First-principles data

α-quartz germanium(IV) oxide by MACE-MPA-0 (machine-learned potential) -> energy relative to the Fd-3m structure -104.8 meV/atom
gold [R-3m, no. 166] by DFT-PBEsol -> volume 17.0 Å³ per atom [lab value: Au (Fm-3m): volume 16.88 Å³/atom (293 K, diffraction)]
zinc tetraphosphide [P41212, no. 92] by HSE06@PBE -> calculated smallest direct gap 1.609 eV
In4AlAs5 [Cm], +1.5% uniaxial strain along [010] by PET-OMAD-S (machine-learned potential) -> energy relative to the unstrained cell 1.350 meV/atom, uniaxial stress, positive in tension 1.049 GPa
t-zirconium(IV) oxide, -0.75% uniaxial strain parallel to [110] by HSE06@PBE -> calculated band gap 6.10 eV [lab value: unstrained ZrO2 (tetragonal, P42/nmc): band gap 5.8 eV]
2H-tungsten(IV) selenide, at p = 2 GPa by PBE+D3(BJ) -> static dielectric constant 13.8 [lab value: WSe2 (P63/mmc) at ambient pressure: static permittivity 9 (along c)]
barium tin oxide (Ba3SnO4), two-dimensional crystal, in the Sr3SnO4 lattice by DFT-PBE (remark: doubtful) -> electron affinity 2.46 eV
Cu4PdNiSn2 intermetallic [Pmm2, no. 25], under biaxial strain of -3% in the (001) plane, other dimensions fixed by DFT-PBEsol -> mean distance to the nearest neighbour 2.548 Å, shortest distance from Pd to its first shell of neighbours 2.620 Å, longest distance from Pd to its first shell of neighbours 2.849 Å
SrLa intermetallic [Pm-3m, no. 221] by MS2 -> density of states within about 0.2 eV of the Fermi level 1.596 states/eV per atom, mean Fermi velocity 2.702 10⁵ m/s
K2MoCl3Br3 [R3m, no. 160], -0.75% uniaxial strain parallel to [0001] by DFT-PBE -> net magnetic moment 0.22 μB per atom
In2BAl3N6 [Cm, no. 8] by DFT-PBEsol -> mean distance from the B site to its 4 nearest neighbours 1.720 Å
Ag2GaAlS4 [Aem2] by PET-MAD-S 1.6 (machine-learned potential) -> bulk modulus 59 GPa